Simulation summary

formula & space group & case & theory & remark & result & observed \\
\hline
2H-molybdenum(IV) telluride & - & +1% [0001] uniaxial strain & DD-r2SCANH & - & calculated smallest valence-to-conduction band gap at the same k-point 1.386 eV & unstrained MoTe2 (P63/mmc): smallest direct gap 1.06 eV (spectroscopic ellipsometry) \\
ordered AlP$_{0.5}$As$_{0.25}$Sb$_{0.25}$ & Amm2 & ε$_{biax}$ = -1.5% in the (001) plane & GFN1-xTB (tight binding) & - & strain energy per atom 2.970 meV atom⁻¹; average in-plane stress (tensile positive) -1.458 GPa & - \\
Al$_{3}$W$_{2}$Mo & P2/m & - & hybrid DFT (HSE06) & without LO-TO splitting & top zone-centre optical mode 370 1/cm & - \\
HfSnTe4 & C2/m & - & rev-vdW-DF2 & doubtful & D(E) averaged from about 0.2 eV below to about 0.2 eV above E$_{F}$ 0.518 states/eV per atom & - \\